DFT results

Ba2HfNbO5N in P4mm was studied in HSE06, where its calculated electronic band gap equals 2.9 eV.

Within r²SCAN+rVV10, orthorhombic sodium indium sulfide (NaIn$_2$S$_3$) in Immm, No. 71 is found to have an ω$_p$,a of 4.69 eV, an unscreened plasma frequency along b of 4.07 eV, an intraband plasma frequency for c-axis polarisation of 1.52 eV and a largest principal plasma frequency of 4.69 eV.

triclinic Li$_4$Al$_2$Ti$_5$Nb$_4$O$_{25}$ in P1, No. 1 was studied in r²SCAN, harmonic, where its lowest Γ-point optical phonon frequency (r2SCAN, negative if imaginary) equals 54 cm⁻¹, its frequency of the top phonon branch at Γ at the r2SCAN level, ignoring LO-TO splitting equals 1010 cm⁻¹, its softest cell-doubling zone-boundary phonon in r2SCAN (imaginary frequencies given as negative) equals 43 cm⁻¹, its r2SCAN most negative phonon frequency (0 if no imaginary modes) equals 0 cm⁻¹, its highest r2SCAN phonon frequency equals 1035 cm⁻¹ and its average phonon frequency (r2SCAN) equals 408 cm⁻¹.

rhombohedral ordered Ge$_{0.75}$Si$_{0.25}$ in R$\bar{3}$, No. 148 was studied in r²SCANh, where its mass density equals 5.13 g/cm³ and its E$_{compound}$ − E$_{competing}$ phases equals 201 meV per atom.

Within r2SCAN, trigonal In$_2$GaAsSe$_3$ in P3m1, No. 156 is found to have a calculated Kane energy E$_P$ of the lowest direct interband transition of 0.19 eV.

Within r2SCAN, the (001) surface of In8Hf2O15 in C2/c (remark: perhaps lowered by a distortion) is found to have a surface energy of 0.6 J/m².

Within a fit to the RPA's screening (on r²SCAN's bands), cubic strontium lead sulfide (Sr$_3$PbS$_4$) in Pm$\bar{3}$m, No. 221 is found to have an inverse screening length of 1.21 Å⁻¹.

Within rev-vdW-DF2, 2H-tungsten telluride is found to have a mass density of 9.54 g/cm³ and an E$_{compound}$ − E$_{competing}$ phases of 25 meV per atom. Experiment gives WTe2 (Pmn21) a density of 9.43 g/cm³.

Within r²SCAN, harmonic, hexagonal NaPd$_3$Hg$_5$ intermetallic in P6/mmm, No. 191 (element: Na) is found to have a 1D u$_{rms}$(Na) at 298 K (r2SCAN) of 0.328 Å.

orthorhombic nickel platinum sulfide (NiPtS$_2$) in Pmm2, No. 25 (temperature: 300) was studied in Boltzmann equation in PET-MAD, on a structure that the potential relaxed and DFT didn't, where its mean LTC at 300 K (phonon Boltzmann equation, machine-learned force field) equals 24.58 W/m-K, its lattice thermal conductivity along the most conductive direction at 300 K from the Boltzmann transport equation with a machine-learned potential equals 30.26 W/m-K, its lowest principal lattice thermal conductivity (LTC) at 300 K from a phonon BTE calculation with a machine learning potential (MLP) equals 19.99 W/m-K, its ratio of maximum to minimum directional lattice thermal conductivity at 300 K from the Boltzmann transport equation with a machine learning interatomic potential equals 1.51, its average isotopically pure lattice thermal conductivity at 300 K (BTE, machine-learning potential) equals 25.39 W/m-K and its mean frequency-normalised phonon linewidth at 300 K from MLIP-based Boltzmann transport equals 0.42 %.

Within r2SCAN, rhombohedral Y$_2$Zn$_{17}$ intermetallic in R$\bar{3}$m, No. 166 is found to have a ΔH$_f$ of -0.3 eV/atom. Experimentally, it has a formation enthalpy of -533 kJ/mol, or -0.291 eV/atom (298 K, Zn vapour pressure).

Within r2SCAN, the (10-1) surface of InGa4Al5Sb8As2 in P2 (remark: perhaps lowered by a distortion) is found to have a surface energy of 0.8 J/m².

the orthorhombic Fe$_2$Al$_2$SiB$_6$(061) surface in Cmmm, No. 65 was studied in PBEsol, where its surface energy equals 1.7 J/m².

cubic MgIn$_6$As$_4$Se$_4$ in F$\bar{4}$3m, No. 216 was studied in r²SCAN+rVV10, where its shear elastic modulus equals 21 GPa and its modulus of elasticity in tension equals 55 GPa.

Li3MgNiO2F3 in P2/m was studied in r2SCAN, where its total magnetic moment per atom equals 0.0 μ_B/atom.

monoclinic FeTi$_4$Ge$_2$TaO$_{16}$ in C2/m, No. 12 was studied in r²SCAN+U, where its wavenumber of the lowest optical phonon at the Γ point equals 96 cm⁻¹.

monoclinic sodium iron phosphate (NaFePO$_4$) in P2$_1$/c, No. 14 was studied in r²SCAN+U, where its calculated smallest direct gap equals 2.88 eV.

cubic Ca$_3$LaIr intermetallic in Pm$\bar{3}$m, No. 221 was studied in r2SCAN, where its calculated electronic band gap equals 0.0 eV.

Within r2SCAN, trigonal Ag$_3$Be$_8$Ga$_2$AlO$_{14}$ in P$\bar{3}$m1, No. 164 is found to have a ΔH$_f$ of -2.4 eV/atom.

trigonal ordered Na$_{0.5}$Li$_{0.5}$Ga$_3$SnP$_4$ in P3m1, No. 156 was studied in r²SCAN+rVV10, where its volume per atom equals 21 Å³/atom.

BaSiO3 in C2/c was studied in HSE06, where its calculated smallest direct gap equals 6.30 eV and its calculated band gap in the presence of spin-orbit coupling equals 6.28 eV.

AlZrV2O6 in R3 was studied in r2SCAN, where its volume per atom equals 10 Å³/atom.

Within r2SCAN, a (023) slab of orthorhombic barium palladium antimonide (BaPd$_3$Sb$_4$) in Cmcm, No. 63 is found to have a surface energy of 0.4 J/m².

hexagonal PdTl intermetallic in P6$_3$/mmc, No. 194 was studied in r2SCAN, where its shear elastic modulus equals 21 GPa and its modulus of elasticity in tension equals 59 GPa.

Within r²SCAN+rVV10, rhombohedral ordered K$_{1.5}$Na$_{0.5}$Sn$_2$O$_3$ in R3, No. 146 is found to have a bulk modulus K of 28 GPa.

hexagonal Mg$_3$MoAs$_2$S$_2$ in P6$_3$/mmc, No. 194 was studied in r2SCAN, where its total magnetic moment per atom equals 0.0 μ_B/atom.

tetragonal Cu$_3$Hg$_2$Ga$_3$Ge$_4$Te$_{16}$ in P$\bar{4}$, No. 81 was studied in HSE06, where its calculated electronic band gap equals 1.2 eV.

the monoclinic LiMoOCl$_2$F$_3$(11$\bar{1}$) surface in C2/m, No. 12 was studied in r²SCAN+rVV10, where its surface energy equals 0.1 J/m².

rhombohedral potassium strontium iodide (KSrI$_3$) in R3c, No. 161 was studied in r2SCAN, where its bulk modulus K equals 15 GPa.

Within r²SCAN+rVV10, rhombohedral silver aluminium sulfide (AgAlS$_2$) in R3m, No. 160 is found to have a volume per atom of 18 Å³/atom. Measurements on AgAlS2 (P3m1) find a volume of 18.14 Å³/atom (diffraction).

monoclinic calcium tin oxide (Ca$_2$Sn$_3$O$_8$) in C2/m, No. 12 was studied in HSE06, where its calculated smallest direct gap equals 4.18 eV and its calculated band gap in the presence of spin-orbit coupling equals 4.16 eV.

Within r2SCAN, tetragonal K$_3$BaHf$_2$W$_2$O$_{12}$ in P$\bar{4}$m2, No. 115 is found to have a ΔH$_f$ of -2.9 eV/atom.